compound, symmetry, system, experimental value, method, remark, result
chalcopyrite silver indium selenide, -, nonmagnetic calculation, AgInSe2 (I-42d): volume = 27.27 Å³/atom (diffraction), r2SCAN+rVV10, -, volume 27.6 Å³ per atom
Cd1 S4 Sb2, C2/m, (101) surface plane, -, r2SCAN, -, surface energy 0.16 J/m²
Hf2 Mo1 Si2, P4/mbm, -, -, r2SCAN, -, shear modulus 118 GPa; Young's modulus 292 GPa
RbZn4P3, R-3m, "donors: 5, acceptors: 5, bias: 0.3", -, "Kwant, on bands from HSE06 with spin-orbit coupling", "or less, for an indirect gap, without phonons", peak forward tunnelling current -6 log₁₀ of A/cm²
Cu3 Ti2, P4/nmm, (102) surface plane, -, r2SCAN+rVV10, -, surface energy 2.61 J/m²
ZrMoAl, Amm2, -, -, r2SCAN, -, magnetic moment 0.00 μB per atom
V2B, I4/m, -, -, "phonons alone in r2SCAN, at 300 K", -, "mean free path of electrons at 300 K in r2SCAN, with any correction for spin-orbit coupling 5.2 nm; phonon-limited resistivity at 300 K 22.70 μΩ cm"
lanthanum chromium borate, R32, -, -, Boltzmann equation in r2SCAN+U, without scattering by spins, ratio of the best direction's lattice thermal conductivity to the worst's at 300 K by the Boltzmann equation in r2SCAN+U 1.10; lattice thermal conductivity in its worst direction at 300 K by the Boltzmann equation in r2SCAN+U 8.18 W/(m K); mean lattice thermal conductivity in r2SCAN+U at 300 K 8.70 W/(m K)